DFT results

compound & space group & system & experiment & method & calculated VBM–CBM gap [eV] \\
\hline
Co$_{4}$Mn$_{2}$GeSb & R$\bar{3}$m, no. 166 & -2% biaxial strain in the (0001) plane & - & DFT (LDA) & 0.00 \\
BN & F-43m & -2% biaxial strain in the (001) plane & unstrained BN (cubic, F-43m): band gap = 6.0 eV (uncertainty 0.5 eV, X-ray emission spectra) & DFT (LDA) & 4.18 \\
MoTiPdSe$_{6}$ & - & 2D sheet & - & vdW-DF-cx & 0.00 \\
PbTiBa$_{2}$O$_{6}$ & Fm$\bar{3}$m, no. 225 & - & - & LDA (VWN) & 1.50 \\
SnSi$_{5}$ & C2/m, no. 12 & -1.5% biaxial strain in the (100) plane & - & DFT-PBE & 0.00 \\
AlSc$_{3}$O$_{6}$ & R3, no. 146 & - & - & DFT (LDA) & 4.28 \\
Ti$_{2}$HfPb$_{3}$O$_{9}$ & Cmmm, no. 65 & - & - & hybrid DFT (HSE06) & 3.33 \\
GaAlN$_{2}$ & P3m1, no. 156 & - & - & hybrid DFT (HSE06) & 4.08 \\
ScGaAl2N4 & Pm & +1.6% biaxial strain in the (001) plane, other dimensions held & - & hybrid DFT (HSE06) & 4.14 \\
TlO4F & F-43m & - & - & DFT (r2SCAN) & 0.00 \\
cadmium(II) sulfide & P6$_{3}$/mmc, no. 194 & +2% uniaxial strain along [11-20], other dimensions held & unstrained CdS (P63mc): band gap = 2.42 eV & DFT (r2SCAN) & 1.05 \\
Sb$_{8}$Se$_{6}$Te$_{5}$S & - & 2D sheet, +1% biaxial strain in its plane & - & HSE06@PBE & 0.89 \\